Computed values

HSE06 gives AsBiGe2P2Sn2Zn2 [P1, No. 1] (2/2 superlattice) a mean atomic volume of 23 Å³ per atom.
r²SCAN predicts that AgHf2MgPd2Zr2 [P4mm, No. 99] (1/1 superlattice) has an electronic DOS in a window of about ±0.4 eV centered on the Fermi energy of 0.507 states/eV per atom.
r2SCANh predicts that Ca2LaScCu2Se6 [P-1] (2 + 2 superlattice) has a theoretical bandgap energy of 1.4 eV.
MS2 predicts that TaRh [P4/mmm] has an electronic DOS in a window of about ±0.4 eV centered on the Fermi energy of 0.778 states/eV per atom.
MS2 predicts that delafossite AlCuO2 [R-3m, No. 166] has an optical transition energy (median) of 4.373 eV.
r²SCAN predicts that CaAg2Ge2 [I4/mmm] has a mean atomic volume of 20 Å³ per atom. Experimentally, it has a volume of 20.49 Å³/atom (diffraction).
r2SCAN+rVV10 gives CdSn2Te4Zn [P3m1, No. 156] (1/1 superlattice) a heat of formation of -0.2 eV atom⁻¹.
LDA gives ZrTa3Al2 [Fmm2] an electronic DOS in a window of about ±0.4 eV centered on the Fermi energy of 0.561 states/eV per atom.